Calculated properties

r2SCAN gives ordered NiGe0.125Si0.875 (Pm) ((100)-plane biaxial strain: -3%) a calculated VBM–CBM gap of 0.0 eV.
HSE06 gives CuKH3 (I4/mcm) a calculated VBM–CBM gap of 0.0 eV.
PBEsol predicts that zinc-blende tin carbide has a calculated VBM–CBM gap of 0.6 eV.
r2SCAN predicts that Al2AgCo (P4/mmm) (-3.6% biaxial strain in (001), no Poisson relaxation) has a calculated VBM–CBM gap of 0.0 eV.
GFN1-xTB (tight binding) predicts that a 2D form of PtSnZr2Se8 (+1.6% uniaxial strain along the shortest lattice vector, other dimensions fixed) has a calculated VBM–CBM gap of 0.2 eV.
LDA gives PbSi3C (C2/m) (at 8 GPa) a calculated VBM–CBM gap of 0.0 eV.
PBEsol0 predicts that ordered Ga0.5Al0.5N (P3m1) has a calculated VBM–CBM gap of 4.5 eV.
r2SCAN predicts that TiNbSi4 (P21/m) has a calculated VBM–CBM gap of 0.0 eV.
PBE gives Mo2TaN3 (P-3m1) (P = 3 GPa) a calculated VBM–CBM gap of 0.0 eV.
LDA gives AgIn2 (Fm-3m) a calculated VBM–CBM gap of 0.0 eV. When AgIn2 (C16, I4/mcm) is measured, the band gap is 0 eV (a metal, no gap).
HSE03 gives a 2D form of SnZrS2Se2 (uniaxial ε = +2% along the shortest lattice translation) a calculated VBM–CBM gap of 0.4 eV.
PBEsol gives RuGe (P213) (on the lattice of NiGe) a calculated VBM–CBM gap of 0.2 eV. As measured, unstrained RuGe (B20 cubic, P213) has a band gap of 0.15 eV (ceramic, electrical resistivity).
PBEsol gives Pb3S2Se (P-3m1) (+0.8% biaxial strain in the (0001) plane) a calculated VBM–CBM gap of 0.0 eV.
rev-vdW-DF2 predicts that a 2D form of Sn2NbSSe5 has a calculated VBM–CBM gap of 0.0 eV.
HSE06 gives In2AsSb (P-4m2) a calculated VBM–CBM gap of 0.2 eV. In the lab, InAs0.50Sb0.50 (alloy, zinc blende, F-43m) shows a band gap of 0.11 eV (film, 5 K, magneto-infrared transmission).
PBEsol gives PbSnSr2O6 (P4mm) a calculated VBM–CBM gap of 0.0 eV.
LDA predicts that Mg3Zn3S5Se (P3m1) (-2.25% uniaxial strain along [11-20]) has a calculated VBM–CBM gap of 1.5 eV.
GLLB-SC predicts that ordered Mg0.375Zn0.625O (Imm2) ((010)-plane biaxial strain: +0.75%) has a calculated VBM–CBM gap of 3.7 eV.
PBE gives a 2D form of Sb2SeTe2 a calculated VBM–CBM gap of 0.6 eV.
PW91 predicts that Pb2La (P6/mmm) has a calculated VBM–CBM gap of 0.0 eV.
PBE+D3(BJ) gives Zn2SeTe (P-4m2) a calculated VBM–CBM gap of 1.0 eV. Experiment gives ZnSe0.5Te0.5 (alloy, F-43m) a band gap of 2.12 eV.
B3LYP predicts that 2H-tin(IV) sulfide (P-3m1) (+1.6% biaxial strain in (0001), no Poisson relaxation) has a calculated VBM–CBM gap of 2.3 eV. In the lab, SnS2 (P-3m1) shows a band gap of 2.21 eV (single crystal, grown by chemical vapor transport).
PW91 gives InScY2N4 (C2/m) ((100)-plane biaxial strain: +1%) a calculated VBM–CBM gap of 0.9 eV.
PBE predicts that CeEu3O4 (Amm2) (P = 15 GPa) has a calculated VBM–CBM gap of 0.0 eV.
PBE predicts that CeBaNCl3 (Ima2) ((001)-plane biaxial strain: +3.6%) has a calculated VBM–CBM gap of 1.4 eV.
r²SCAN+D3(BJ) gives Tl (P63/mmc) a calculated VBM–CBM gap of 0.0 eV. Measurements on Tl (P63/mmc) find a band gap of 0 eV (a metal, no gap).
r2SCAN gives dinickel germanide (P63/mmc) ((0001)-plane biaxial strain: -2%) a calculated VBM–CBM gap of 0.0 eV.
LDA predicts that Al6Ni4HfBa (P6/mmm) (+2.4% biaxial strain in (0001), no Poisson relaxation) has a calculated VBM–CBM gap of 0.0 eV.
PBE gives BiTiBaNaO6 (F-43m) (with the lattice vectors of NaBaZrBiO6) a calculated VBM–CBM gap of 0.0 eV.
PBE predicts that AuCoMg4Li2 (R-3m) (+2.4% strain along the [0001] axis, no transverse cell relaxation) has a calculated VBM–CBM gap of 0.0 eV.
PBEsol predicts that ordered Mg0.4Zn0.6O (I-4m2) (under uniaxial strain of +1.5% in the [001] direction) has a calculated VBM–CBM gap of 1.3 eV. In experiments on Mg0.4Zn0.6O (alloy, wurtzite, P63mc), the optical gap is 4.35 eV (film, 298 K, direct-gap plot, excitonic edge, barrier layer, optical transmittance).
LDA gives alpha′-InAg3 (Pm-3m) (P = 5 GPa) a calculated VBM–CBM gap of 0.0 eV.